Simulation summary

compound & space group & case & theory & remark & result & measured \\
\hline
hexagonal BeLa3LuS7 & P63, No. 173 & Sb-for-S substitution (site 1 of 3), 1 in 14 & WC & - & net spin moment of the cell 0.999 μB; largest spin moment on one atom 0.233 μB & - \\
hexagonal MnN3Sr3 (0001) & P63/m, No. 176 & 13.0 Å film & HSE06 hybrid DFT & doubtful: it includes the strain energy of another functional's geometry & surface energy 0.57 J/m² & - \\
NpBr3 & P63/m & - & DFT (PBEsol) & - & lattice constant a 7.787 Å; lattice constant c 4.352 Å; density 6.928 g/cm³; mean distance to the nearest neighbour 3.003 Å; shortest distance between two atoms 3.003 Å & a = 7.917, c = 4.382 Å (diffraction), density 6.62 g/cm³ (α, hexagonal) \\
monoclinic Ge8SiSn3 & Cm, No. 8 & As-for-Ge substitution (site 8 of 8), 1 in 24 & DFT (PBEsol) & doubtful & substitution energy 0.22 eV & - \\
cubic MgPd2Zr (110) & Fm-3m, No. 225 & 11.4 Å film & HSE06 hybrid DFT & doubtful: it includes the strain energy of another functional's geometry & surface energy 1.39 J/m² & - \\
TaCo2Al & Fm-3m & - & r2SCAN meta-GGA & - & density of states within about 0.4 eV of the Fermi level 0.220 states/eV per atom; spin polarisation near the Fermi level 96.97 %; largest spin moment on one atom 1.167 μB & ordered moment 0.75 μB (for Co) \\
trigonal CdPb2SeTe2 (11-20) & P3m1, No. 156 & 8.7 Å film & HSE06 hybrid DFT & - & calculated band gap 1.53 eV & - \\
tetragonal AgHfZr (100) & I4mm, No. 107 & 4.8 Å film & r2SCAN+D3(BJ)-ATM+SOC & - & density of states within about 0.2 eV of the Fermi level 1.177 states/eV per atom & - \\